{"formula": "B27 titanium monosilicide", "xc": "r²SCAN", "volume per atom [Å^3/atom]": 14.7}
{"formula": "ordered In0.5Ga1.5O3", "sg": "R3", "xc": "GFN1-xTB (tight binding)", "volume per atom [Å^3/atom]": 11.1}
{"formula": "Sr3AlAs3", "sg": "Cmce", "case": "-3% uniaxial strain along [100]", "xc": "r²SCAN", "volume per atom [Å^3/atom]": 28.4, "observed": "unstrained Sr3AlAs3 (Cmce): volume 28.48 Å³/atom (200 K, diffraction)"}
{"formula": "Ga2Al2P3As", "sg": "Pm", "xc": "PET-OMAD-S (machine-learned potential)", "volume per atom [Å^3/atom]": 20.9}